Computed values

## Ti2ZnN2 (P4mm), at 10 GPa
MACE-MPA-0 (machine-learned potential) results
remark: doubtful: it relaxed to a cell whose proportions differ from the given one's by over 8%
volume per atom: 13 Å^3/atom

## HgCd2S2Se (P3m1), -0.8% biaxial strain in the (0001) plane
LAK results
E(ε) − E(0): 1.097 meV/atom
average in-plane normal stress (+ tensile, − compressive): -0.743 GPa

## CdMgPI (P3m1), -1% biaxial strain in the (0001) plane
LDA results
E(ε) − E(0): 2.169 meV/atom
average in-plane normal stress (+ tensile, − compressive): -1.159 GPa

## CaTiO3 (P4mm)
rSCAN results
calculated direct gap E<sub>g</sub>,dir: 3.448 eV
measured: CaTiO3 (orthorhombic perovskite, Pnma): smallest direct gap 3.5 eV (Gamma-Gamma, approximate)

## SnGeBi<sub>4</sub>Te<sub>8</sub>, ultrathin sheet
rev-vdW-DF2 results
electron affinity χ: 4.4 eV

## VTiO<sub>4</sub> (Pnc2), -1% uniaxial strain along [001]
PET-OMat-S (machine-learned potential) results
E(ε) − E(0): 0.640 meV/atom
uniaxial stress (+ tensile, − compressive): -2.022 GPa

## ordered HfS<sub>0.5</sub>Se<sub>1.5</sub> (P3m1), +2.4% uniaxial strain along [11-20], other dimensions held
HSE06 results
calculated direct gap E<sub>g</sub>,dir: 1.870 eV
measured: unstrained HfS0.5Se1.5 (alloy, P-3m1): band gap 1.35 eV (300 K, optical absorption edge)

## dhcp aluminum (P6<sub>3</sub>/mmc), +1% biaxial strain in the (0001) plane
PBEsol results
average DOS within approximately ±0.2 eV of the Fermi level: 0.412 states/eV per atom
avg. Fermi velocity v<sub>F</sub>: 12.94 10⁵ m/s
E(ε) − E(0): 1.881 meV/atom
average in-plane normal stress (+ tensile, − compressive): 1.824 GPa

## GaInSc<sub>2</sub>O<sub>6</sub> (Cm)
HSE06 results
calculated energy band gap: 4.6 eV

## Zn<sub>2</sub>CaP<sub>2</sub> (P-3m1), +2% biaxial strain in the (0001) plane, other dimensions held
LDA results
electron effective mass m*: 0.31 m_e

## Al<sub>2</sub>NiCo (P4mm)
PBEsol results
volume per atom: 12 Å^3/atom

## vanadium dioxide(R), +1.6% biaxial strain in the (100) plane
PBE results
volume per atom: 10 Å^3/atom
measured: unstrained VO2 (P42/mnm): volume 9.77 Å³/atom (diffraction)

## Pd<sub>2</sub>PtTiGe<sub>2</sub> (P2/m)
PET-OMAD-S (machine-learned potential) results
remark: without LO-TO splitting
highest phonon wavenumber at q = 0 (without LO–TO splitting): 250 cm^-1

## ordered Sc<sub>0.25</sub>Ga<sub>0.75</sub>N (P-6m2), at 6 GPa
HSEsol results
calculated direct gap E<sub>g</sub>,dir: 2.299 eV

## Ga<sub>2</sub>InAs<sub>2</sub>Sb (P3m1), -2.4% uniaxial strain along [1-100]
PBEsol results
E(ε) − E(0): 3.697 meV/atom
uniaxial stress (+ tensile, − compressive): -1.469 GPa

## PtSnS<sub>4</sub> (P2/m)
PBE+D3(BJ) results
volume per atom: 20 Å^3/atom

## 4H-silicon carbide (P6<sub>3</sub>mc), +1.2% biaxial strain in the (0001) plane
PET-OMAD-S+D3(BJ) (machine-learned potential) results
volume per atom: 10 Å^3/atom
measured: unstrained SiC (R3m): volume 10.33 Å³/atom (diffraction)

## TaNb3N4 (P-6m2)
r²SCAN results
volume per atom: 11 Å^3/atom

## Nb<sub>2</sub>Ta<sub>2</sub>AsP<sub>3</sub> (C2), +2% uniaxial strain along [100], other dimensions held
PBE results
E(ε) − E(0): 7.991 meV/atom
uniaxial stress (+ tensile, − compressive): 7.852 GPa

## BiMgLi<sub>2</sub> (P4/mmm)
PET-OMAD-S (machine-learned potential) results
remark: without LO-TO splitting
highest phonon wavenumber at q = 0 (without LO–TO splitting): 311 cm^-1

## orthorhombic Cu<sub>3</sub>AsS<sub>4</sub>
r²SCAN results
maximum first-shell bond length around sulfur: 2.305 angstrom

## ordered Al<sub>0.75</sub>Ga<sub>0.25</sub>Te (I422), at 6 GPa
PBEsol results
(V − V<sub>0</sub>)/V<sub>0</sub>: -12.78 %

## silver tantalate (R-3c), -0.75% uniaxial strain along [0001]
LDA (VWN) results
calculated direct gap E<sub>g</sub>,dir: 1.834 eV

## LiPb (Pmmn)
PBE+D3(BJ) results
remark: doubtful
relative energy vs. P-6m2 ordering: 17.32 meV/atom